crystal; space group; functional; G [GPa]; E [GPa]; negative ratio of transverse to axial strain; density [g/cm^3]; hydrostatic bulk modulus [GPa]; universal anisotropy index (5G_V/GR + KV/KR − 6); experiment
Cu₄Pt₂Sr₃; C2/m, monoclinic; DFT-r2SCAN; 28.6; 74.8; 0.31; 7.55; 61.5; 0.21; -
Ti4GaC2Sb; P-6m2; DFT-r2SCAN; 96.7; 238; 0.23; 5.92; 147; 0.03; -
Co₄ScTi₃; P4/mmm, tetragonal; DFT-r2SCAN; 84.5; 212; 0.26; 6.35; 145; 0.00; -
BaNiAs; P213; DFT-r2SCAN; 28.1; 73.9; 0.32; 6.45; 67.2; 0.37; -
scheelite-type O₄VY; -; DFT-r2SCAN; 64.3; 169; 0.32; 4.78; 154; 0.38; "bulk modulus = 138 GPa (powder, high-pressure XRD); O4VY (I41/amd): Young's modulus = 133 GPa, Poisson's ratio = 0.33 (single crystal, Nd-doped); O4VY (zircon type, I41/amd): density = 4.25 g/cm³ (synthetic)"
Sr3ZnIn2; Cmmm; DFT-r2SCAN; 12.0; 31.8; 0.32; 4.80; 29.4; 19; -
BaSr2Mg2; P4/mbm; DFT-r2SCAN; 7.6; 19.6; 0.30; 2.70; 16.0; 2.8; -
Y2Pd2Cu; Immm; DFT-r2SCAN; 22.9; 63.9; 0.39; 7.49; 101; 1.6; -
Ba2In2O5; C2/m; DFT-r2SCAN; 39.2; 101; 0.29; 6.28; 70.5; 1.3; -
Cs₁₁O₃Rb; Pmn2₁, orthorhombic; r2SCAN+rVV10; 0.8; 2.2; 0.35; 2.55; 2.5; 0.43; -
InLa₃O₆; Cmc2₁, orthorhombic; DFT-r2SCAN; 45.4; 121; 0.33; 6.33; 118; 0.35; -
S₄TeZr; P2/m, monoclinic; r2SCAN+rVV10; 22.9; 56.3; 0.23; 4.02; 26.1; 5.0; -
Bi₃SbSe₃; P2₁/m, monoclinic; r2SCAN+rVV10; 15.8; 39.5; 0.25; 7.31; 21.8; 5.5; -
CoF₆Sr; R3̄, rhombohedral; r2SCAN+U; 9.8; 26.0; 0.32; 3.95; 24.2; 68; -
O₈Sr₂Zr₃; C2/m, monoclinic; DFT-r2SCAN; 48.9; 129; 0.31; 4.79; 111; 0.72; -
CoO₆SeSr; C2, monoclinic; r2SCAN+U; 58.7; 151; 0.29; 4.82; 114; 1.2; -